Simulation summary

compound	symmetry	system	theory	remark	result	experiment
SrK3	Pm-3m	-	optB88-vdW	-	theoretical band-gap energy 0.00 eV	-
Nb2TaBaO6	Amm2	-	LDA	-	density of states N(E) averaged over approximately EF ± 0.2 eV 0.326 states/eV per atom	-
ordered Hg0.25Zn0.75Se0.5Te0.5	P3m1	-	HSE06+D3(BJ)	-	theoretical direct band gap 0.412 eV	-
InSbNAs	P3m1	-	r2SCAN	-	mass density 5.971 g/cm^3; nearest-neighbor distance averaged over all atoms 2.346 Å; unit cell dimension a 4.125 Å; length of lattice vector c 6.143 Å; mean distance between the antimony site and the 3 closest atoms 2.397 Å	-
AuBiSbCl	R3m	at 1 GPa	PBE	-	hole conductivity effective mass (directional harmonic mean) 0.520 m0	-
SiO2	Ama2	(100)-plane biaxial strain: +2%	HSE06@PBE	-	theoretical direct band gap 7.380 eV	unstrained SiO2 (P42/mnm): optical gap 8.75 eV (single crystal, 290 K, optical absorption threshold)
VWS2Se2	P-6m2	-	r2SCAN	-	net spin moment 0.16 Bohr magnetons per atom	-
TaNbO5	Pm	-0.75% uniaxial strain along [100]	PBEsol	doubtful	hole conductivity effective mass (directional harmonic mean) 2.132 m0	-
BrF3	Cmc21	+1% biaxial strain in the (001) plane, other dimensions held	PBE+D3(BJ)	-	hole conductivity effective mass (directional harmonic mean) 2.171 m0	-
ordered W0.5Mo0.5S0.75Se1.25	P3m1	(0001)-plane biaxial strain: -3%	GLLB-SC	-	effective mass of electrons 0.48 m0	-
Ga6WZr	C2/m	-	vdW-DF-cx	-	theoretical band-gap energy 0.00 eV	-
CoRu5NbTa	Immm	uniaxial strain ε = -3% along [100]	PBE	-	density of states N(E) averaged over approximately EF ± 0.2 eV 1.117 states/eV per atom; strain energy 14.36 meV/atom; σ (uniaxial, tension positive) -10.86 GPa	-
FeCrCN	P3m1	(0001)-plane biaxial strain: -1.6%	LDA	-	theoretical band-gap energy 0.00 eV	-
Ni6CoMn	P4/mmm	uniaxial strain ε = -0.5% along [001]	PBE	-	atomic volume 11.2 Å3/atom	-
CuAl	P4/mmm	-	PBE	-	atomic volume 13.5 Å3/atom	CuAl (C2/m): volume 14.03 Å³/atom (diffraction)
Ni6PtMn	P4/mmm	+2% strain along the [110] axis, no transverse cell relaxation	PBEsol	-	net spin moment 0.86 Bohr magnetons per atom	-
ordered Mg0.5Cd0.5Se	R3m	-	r2SCAN	-	static dielectric constant κ 8.1	-
Nb3HfN4	C2/c	-	PET-OMat-S (machine-learned potential)	-	vt (polycrystal) 4.104 km s⁻¹; Debye temperature derived from elastic moduli 609.8 K	-
AlCd3	P4/mmm	-	PBE	-	mass density 7.040 g/cm^3; nearest-neighbor distance averaged over all atoms 3.071 Å; unit cell dimension a 3.131 Å; length of lattice vector c 8.763 Å; mean distance between the cadmium site and the 12 closest atoms 3.135 Å	-
ZrSSe	P3m1	-	LDA	doubtful: the gap is so narrow that the bands may be crossed or inverted	theoretical direct band gap 0.706 eV	-
t-ZrO2	-	-	RPBE	-	lowest zone-center optical phonon frequency (negative if imaginary) 45.31 cm⁻¹	-
Rh2ThSi2	I4/mmm	(100) plane strained biaxially by +2.4%, remaining dimensions unchanged	PBEsol	-	lowest zone-center optical phonon frequency (negative if imaginary) 104.9 cm⁻¹	-
MnNaCsH6	F-43m	-	PET-OMat-S+D3(BJ) (machine-learned potential)	-	lowest zone-center optical phonon frequency (negative if imaginary) -268.6 cm⁻¹	-
Al8Ni7Co	Pmmm	-	EAM (force field)	-	atomic volume 11.4 Å3/atom	-